First-principles data

CoNiGeSi in P21, -0.5% biaxial strain in the (100) plane
functional: PBEsol
mean atomic volume: 11.5 A^3/atom

ordered CdS0.5Se0.5 in P3m1, +0.5% uniaxial strain along [11-20]
functional: Stillinger-Weber (force field)
mean atomic volume: 26.3 A^3/atom

CaPd2ZrSn2 in R3m
functional: SevenNet-l3i5 (machine-learned potential)
mean atomic volume: 23.7 A^3/atom

elemental ruthenium
functional: MACE-MPA-0 (machine-learned potential)
mean atomic volume: 13.9 A^3/atom
lab value: volume = 13.55 Å³/atom (diffraction)

SrSeO3 in P21/m
functional: PET-MAD-S 1.6 (machine-learned potential)
mean atomic volume: 15.3 A^3/atom
lab value: volume = 15.29 Å³/atom (295 K, diffraction)

ordered Hg0.25Zn0.75S0.75Te0.25 in Cm
functional: MACE-MPA-0 (machine-learned potential)
mean atomic volume: 23.9 A^3/atom

Zr2Nb3N5 in P-6m2
functional: PET-OMat-S (machine-learned potential)
mean atomic volume: 11.6 A^3/atom

Th2Ag in I4/mcm
functional: PBEsol
mean atomic volume: 26.8 A^3/atom
lab value: volume = 28.06 Å³/atom (diffraction)

CaRuO2Se in P4/mmm, at 15 GPa
functional: PET-OMat-S (machine-learned potential)
mean atomic volume: 14.6 A^3/atom

PtPdSi2 in Pmn21, +2.4% uniaxial strain along [100]
functional: PBEsol
mean atomic volume: 14.8 A^3/atom

hexagonal lanthanum sesquioxide in P-3m1, at 3 GPa
functional: PBE
mean atomic volume: 16.2 A^3/atom
lab value: La2O3 (Ia-3) at ambient pressure: volume = 18.62 Å³/atom (diffraction)

InBiOTe in P4/nmm
functional: SevenNet-l3i5 (machine-learned potential)
mean atomic volume: 24.5 A^3/atom

W2Rh2C in R-3m, -2.25% biaxial strain in the (0001) plane
functional: PET-OMAD-S (machine-learned potential)
mean atomic volume: 12.4 A^3/atom

EuGe2-type strontium digermanide
functional: WC
mean atomic volume: 25.2 A^3/atom
lab value: volume = 25.11 Å³/atom (diffraction)

Li2AuZnCd4 in R3m
functional: PET-OMAD-S (machine-learned potential)
mean atomic volume: 17.4 A^3/atom

carborundum in P63/mmc
functional: PW91
mean atomic volume: 8.7 A^3/atom
lab value: SiC (24-layer polytype, R3m): volume = 10.37 Å³/atom (diffraction)

ordered Zr0.5Ti0.5Se2 in P-4m2
functional: PET-OMAD-S (machine-learned potential)
mean atomic volume: 22.0 A^3/atom
lab value: Zr0.5Ti0.5Se2 (P2/m): volume = 23.13 Å³/atom (diffraction)

zinc monoselenide, +1.2% uniaxial strain along [110]
functional: PBEsol
mean atomic volume: 22.5 A^3/atom
lab value: unstrained ZnSe (F-43m): volume = 22.55 Å³/atom (diffraction)

ordered Al0.5Ga0.5P0.75As0.25 in Pm, at 0.5 GPa
functional: PBE
mean atomic volume: 21.6 A^3/atom

PdMnSbBi in P3m1
functional: PET-OMat-S (machine-learned potential)
mean atomic volume: 22.1 A^3/atom

ordered MgHf0.5Ti0.5O3 in Fm-3m
functional: AM05
mean atomic volume: 12.1 A^3/atom

alpha-elemental thallium
functional: PBE+D3(BJ)
mean atomic volume: 29.6 A^3/atom
lab value: volume = 28.04 Å³/atom (5 K, diffraction)

Ga6AsN5 in P31m, -1.2% biaxial strain in the (0001) plane
functional: GFN1-xTB (tight binding)
mean atomic volume: 14.1 A^3/atom

delta′-dititanium nitride in I41/amd, -3% biaxial strain in the (001) plane
functional: LDA
mean atomic volume: 11.5 A^3/atom
lab value: unstrained Ti2N (I41/amd): volume = 12.58 Å³/atom (diffraction)

VNb2TaS8 in Cmmm
functional: PBE
mean atomic volume: 19.9 A^3/atom

ordered Sr0.5Ca0.5TiO3 in P4mm, +2.4% biaxial strain in the (001) plane
functional: PBEsol
mean atomic volume: 12.0 A^3/atom

ScAl3O6 in R3, -0.5% biaxial strain in the (0001) plane
functional: PBEsol
mean atomic volume: 9.2 A^3/atom

L12 NbIr3
functional: PBEsol
mean atomic volume: 14.6 A^3/atom
lab value: volume = 14.72 Å³/atom (diffraction)

Mo4SSe7 in Pm, -1.5% biaxial strain in the (001) plane
functional: GFN1-xTB (tight binding)
remark: doubtful: it relaxed to a cell whose proportions differ from the given one's by over 8%
mean atomic volume: 19.4 A^3/atom

CsBSe3 in P21/c, -1% uniaxial strain along [010]
functional: MACE-MPA-0+D3(BJ) (machine-learned potential)
mean atomic volume: 28.2 A^3/atom
lab value: unstrained CsBSe3 (P21/c): volume = 28.56 Å³/atom (diffraction)

zinc-blende CdS in F-43m, +1.5% biaxial strain in the (111) plane
functional: PBE
mean atomic volume: 26.6 A^3/atom
lab value: unstrained CdS (F-43m): volume = 24.81 Å³/atom (diffraction)

ordered W0.5Mo0.5Se1.75Te0.25 in Pm, +1% biaxial strain in the (001) plane
functional: PBE+D3(BJ)
mean atomic volume: 20.7 A^3/atom